DFT results

Zr₂CSi (space group Pmmn) | PET-OMat-S (machine-learned potential) | atomic volume: 16.2 Å3/atom
ZrSSe (space group R3m) | GFN1-xTB (tight binding) (remark: doubtful: it relaxed to a cell whose proportions differ from the given one's by over 8%) | atomic volume: 22.3 Å3/atom
SrRuO3 (space group I4/mcm), -1% biaxial strain in the (001) plane | MACE-MPA-0 (machine-learned potential) | atomic volume: 12.4 Å3/atom; vs expt.: unstrained SrRuO3 (Pnma): volume = 12.08 Å³/atom (diffraction)
ZrHfN₂ (space group C2/m), C2/m order with 50% unlike pairs | SevenNet-l3i5 (machine-learned potential) | atomic volume: 12.0 Å3/atom
B1 indium nitride, at 3 GPa | GFN1-xTB (tight binding) | atomic volume: 14.0 Å3/atom; vs expt.: InN (P63mc) at ambient pressure: volume = 15.39 Å³/atom (diffraction)
CSi₃ (space group P3m1) | DFT-PBE | atomic volume: 14.9 Å3/atom
PbCdTi₂ (space group Pmmm), -1.5% biaxial strain in the (001) plane | r2SCAN+rVV10 | atomic volume: 18.8 Å3/atom
BaSb2 (space group P21/m), +2.4% uniaxial strain along [001] | DFT-PBE | atomic volume: 36.9 Å3/atom
MoNbSe₄ (space group Cm) | rev-vdW-DF2 | atomic volume: 20.9 Å3/atom
tetragonal indium monotelluride (space group I4/mcm) | DFT-r2SCAN | atomic volume: 33.3 Å3/atom; vs expt.: InTe (Fm-3m): volume = 29.22 Å³/atom (diffraction)
Pd₂Pt₂Co₃ (space group I4/mmm) | DFT-r2SCAN | atomic volume: 13.4 Å3/atom
WTaN₂ (space group P6̄m2), -2.25% biaxial strain in the (10-10) plane | PET-MAD-S 1.6 (machine-learned potential) | atomic volume: 10.2 Å3/atom
Sn₃Ge₃N₈ (space group P6̄) | PET-OMAD-S+D3(BJ) (machine-learned potential) | atomic volume: 13.7 Å3/atom
PtZrSi₄ (space group Amm2) | PET-MAD-S 1.6 (machine-learned potential) (remark: doubtful: it relaxed to a cell whose proportions differ from the given one's by over 8%) | atomic volume: 15.3 Å3/atom
GeSi₇ (space group P4̄3m), +2% uniaxial strain along [111] | GFN1-xTB (tight binding) | atomic volume: 22.5 Å3/atom
Sn₂RuPdLa (space group I4̄m2), -1.6% uniaxial strain along [001] | PET-OMAD-S (machine-learned potential) | atomic volume: 21.8 Å3/atom
Al₃Ni₂Co (space group P2/m) | DFT-PBEsol | atomic volume: 11.6 Å3/atom
Sn₂SrPbO₆ (space group P4/mmm) | DFT-PBEsol | atomic volume: 13.5 Å3/atom
Hf₂SrBaO₆ (space group P4/mmm), at 10 GPa | PET-OMat-S (machine-learned potential) | atomic volume: 13.7 Å3/atom
Al₂PAs (space group R3m), -1.2% biaxial strain in the (0001) plane | DFT (LDA) | atomic volume: 20.8 Å3/atom
LuCoGe3 (space group Cmmm) | DFT-PBE | atomic volume: 17.8 Å3/atom
Ga₂Al₂P₂AsSb (space group Cm), -1.5% biaxial strain in the (100) plane | PET-MAD-S 1.6 (machine-learned potential) | atomic volume: 22.5 Å3/atom
Nb₂TaN₃ (space group P6̄m2), +3% biaxial strain in the (0001) plane | PET-OMat-S (machine-learned potential) | atomic volume: 11.6 Å3/atom
Ag2Se (space group Fm-3m), +2.4% biaxial strain in the (001) plane | DFT-PBE | atomic volume: 22.4 Å3/atom; vs expt.: unstrained Ag2Se (P212121): volume = 19.80 Å³/atom (diffraction)